## rubidium germanium trichloride in Cmcm
PET-MAD-S 1.6 (machine-learned potential) results
shear modulus (Hill average): 12.05 GPa
Young's modulus (Hill average): 31.22 GPa
energy relative to the R-3 structure: 27.00 meV/atom
Poisson's ratio (Hill average): 0.295
longitudinal speed of sound in a polycrystal: 3.621 km/s
transverse speed of sound in a polycrystal: 1.952 km/s

## Hf5FeZn4 in P4/mmm
SevenNet-l3i5 (machine-learned potential) results
remark: doubtful: it relaxed to a cell whose proportions differ from the given one's by over 8%
lowest optical phonon at the zone centre (negative if imaginary): 23.57 cm⁻¹

## SrIr₂B₂ in Fddd
SCAN results
theoretical band gap: 0.0 eV

## SnGeBi₄Se₈, two-dimensional crystal, +4% equibiaxial in-plane strain
rev-vdW-DF2 results
energy relative to the unstrained cell: 20.83 meV/atom
mean in-plane stress, positive in tension: 3.790 N/m

## Sr₅Mn₅O₁₃ in P4/m
HSE06 hybrid DFT results
remark: not the ground state
largest spin moment on one atom: 3.415 μB

## Ti₈Ge in I4/mmm
DFT (PBEsol) results
formation energy: -0.2 eV/atom

## Ca₂Pd₄As₃Sb in P4̄m2
DFT (PBEsol) results
formation energy: -0.7 eV/atom

## Mn₂Fe₂PtNi₃ in C2/m
r2SCAN meta-GGA results
volume: 12 Å³/atom

## Fe2CoPt3 in P2/m
EAM (force field) results
remark: without LO-TO splitting
highest zone-center phonon frequency: 239 cm-1

## Sr₃Bi₂Se₆ in R3̄m, ε_[11̄00] = -1.2%, uniaxial
HSE06+D3(BJ) results
theoretical band gap: 1.3 eV

## Mg₂HgSe₃ in C2/m
r2SCAN meta-GGA results
theoretical band gap: 0.0 eV

## ZrTi₅AlP₂ in Amm2
r2SCAN meta-GGA results
formation energy: -0.8 eV/atom

## Sb2MoO6 in Aea2
DFT (PBEsol) results
remark: doubtful
mean electron effective mass: 0.84 m_e

## tin dibromide in Pnma, ε_[001] = +3%, uniaxial
GW (G0W0 from r2SCAN) results
theoretical smallest direct gap: 3.544 eV
experimental value: unstrained SnBr2 (Pnma): band gap 3.4 eV (powder, 300 K, diffuse reflectance)

## Li₂HCl in R3̄m
SCAN results
remark: doubtful
hole mass (harmonic mean over directions): 0.870 m_e

## C₈H₁₈N₂O₄ in C2/m, external pressure of 4.5 GPa
r2SCAN+D3(BJ) results
remark: without LO-TO splitting
highest zone-center phonon frequency: 3189 cm-1

## Cd₃HfSe₂Br₆ in P2₁/c
r2SCAN meta-GGA results
remark: doubtful: it includes the strain energy of another functional's geometry
formation energy: -1.2 eV/atom

## Ti₄WCu₃ in P4/mmm, ε_biax = -3% in the (100) plane
CHGNet 0.3.0 (machine-learned potential) results
energy relative to the unstrained cell: 4.761 meV/atom
mean in-plane stress, positive in tension: -1.651 GPa

## CdIn₄P₄S in R3m, ε_biax = +2% in the (0001) plane
HSE06 hybrid DFT results
volume: 26 Å³/atom

## Cs₂KVI₆ in Fm3̄m
TM results
volume: 43 Å³/atom

## CClN in Pmmn, external pressure of 1.5 GPa
r2SCAN+D3(BJ) results
remark: without LO-TO splitting
highest zone-center phonon frequency: 2272 cm-1
experimental value: CClN (Pmmn) at ambient pressure: highest zone-centre phonon 2210 cm⁻¹ (polycrystal, 78 K, Raman)

## MnRuPt₆ in Fm3̄m
r2SCAN meta-GGA results
net magnetic moment: 0.0 μB/atom

## Zr2Ti2Fe2As3 in Ima2
r2SCAN meta-GGA results
volume: 15 Å³/atom

## HfPd2Se6 in C2/m, +1% biaxial strain in the (010) plane
HSE06 hybrid DFT results
theoretical band gap: 0.4 eV